Compound & Symmetry & Case & Theory & Remark & V/N [Å³/atom] & observed \\
\hline
GaIn₃As₄ & Amm2 & at a pressure of 2 GPa & DFT-PBE & - & 27.1 & - \\
Sn₂Ag₃Li₃ & R3m & -1% strain applied along the [1-100] axis & CHGNet 0.3.0 (machine-learned potential) & - & 18.5 & - \\
ScF₃ (scandium(III) fluoride) & Pm-3m & - & revPBE & - & 17.1 & volume = 16.15 Å³/atom (300 K, diffraction) \\
SnCuNaN₂ & P-4m2 & - & DFT-PBEsol & - & 15.5 & - \\
NiCoMn₂ & P4/mmm & - & MEAM (force field) & doubtful: it relaxed to a cell whose proportions differ from the given one's by over 8% & 11.5 & - \\
HfN (hafnium(III) nitride) & P6₃/mmc & -3% (0001) biaxial strain & PET-MAD-S 1.6 (machine-learned potential) & - & 10.9 & unstrained HfN (Fm-3m): volume = 11.53 Å³/atom (diffraction) \\
FeNO₄ & Cmcm & - & PBE+U & - & 10.1 & - \\
AlB₃N₄ & Imm2 & at a pressure of 2 GPa & r²SCAN+D3(BJ) & - & 9.8 & - \\